Calculated properties

r2SCAN run on TiCaLi2O4 (I-42m) finished: ρ_calc = 3.10 g/cm³, energy above the lowest-energy combination of other phases = 25 meV/atom, cohesive energy (E_coh) = 5.59 eV atom⁻¹
r2SCAN+U run on RbCrCl2 (P4/mmm) finished: V/N = 33.3 Å³ per atom
PBE run on CaIr5B4 (Fmm2) finished: ρ_calc = 11.51 g/cm³, energy above the lowest-energy combination of other phases = 126 meV/atom, cohesive energy (E_coh) = 6.67 eV atom⁻¹, Fermi-level density of states = 0.55 per eV per atom
LAK run on CrMnKTe2 (P42/mmc) finished: calculated Eg,dir − Eg (LAK) = 0.02 eV
r2SCAN run on YbEuLi2Sb2 (Pmn21) finished: net spin moment = 1.17 μ_B/atom
r2SCANh run on Ruddlesden-Popper barium orthoplumbate (I4/mmm) finished: net spin moment = 0.00 μ_B/atom
r2SCAN run on ordered Zr0.5Ti0.5Si (Pmc21) finished: net spin moment = 0.00 μ_B/atom
PBE force theorem, mean field run on Co5NiPt2 (P4/mmm), transition: Curie finished: mean-field Curie temperature from the magnetic force theorem = 1364 K
HSE06 run on Au3Rb3Sb2 (R-3m) finished: calculated direct band gap = 1.69 eV
r2SCAN run on ZnNi2Zr (Fm-3m) finished: rigidity modulus = 44 GPa, E-modulus = 120 GPa
r2SCAN+rVV10 run on Cs2Te (Pnma) finished: V/N = 48.6 Å³ per atom
r2SCAN run on GaBeAsTe (P1), gap: HSE06, wavelength: 589, thickness: 500 finished: calculated Kane energy EP of the lowest direct interband transition = 2.27 eV
HSE06 run on Heusler SnCaLi2 finished: V/N = 20.7 Å³ per atom
r2SCAN run on CsRu2O5F (I41md) finished: V/N = 14.8 Å³ per atom
HSEsol run on SnAu2BaS4 (I222) finished: calculated energy gap = 1.53 eV
r2SCAN run on AlAuLa (Cmc21) finished: V/N = 23.9 Å³ per atom
PBE run on ferroelectric sodium nitrite finished: heat of formation = -0.88 eV atom⁻¹ [measured: formation enthalpy -359 kJ/mol (298 K, tabulated standard enthalpy)]
r2SCAN run on CdRb2O2 (Ibam) finished: ρ_calc = 4.92 g/cm³, energy above the lowest-energy combination of other phases = 16 meV/atom, cohesive energy (E_coh) = 2.88 eV atom⁻¹
r2SCAN run on SnNiU (F-43m) finished: maximum atomic magnetic moment μ_max = 1.94 μB, μ_0M_s = 0.00 T, Fermi-level spin polarization magnitude = 0.0 %, ferromagnetic stabilization energy relative to the lowest competing magnetic order = -28 meV per magnetic atom
PBE run on Cu2LaO4 (I41/a) finished: V/N = 12.4 Å³ per atom
PBE run on lanthanum borate (LaBO3) (P212121) finished: net spin moment = 0.00 μ_B/atom
r2SCAN run on Cr5O8 (R-3m) finished: ρ_calc = 4.79 g/cm³, energy above the lowest-energy combination of other phases = 157 meV/atom, cohesive energy (E_coh) = 5.31 eV atom⁻¹, Fermi-level density of states = 0.12 per eV per atom
r2SCAN+rVV10 run on TmTlSe2 (R-3m) finished: ρ_calc = 7.94 g/cm³, energy above the lowest-energy combination of other phases = -53 meV/atom
vdW-DF3-opt2 run on copper metasilicate (CuSiO3) (Pmma) finished: average potential for lithium uptake down to 1.5 V = 2.99 V, Li storage capacity down to 1.5 V = 384 mAh/g, theoretical Cu redox share of the capacity, assuming full reduction = 100 %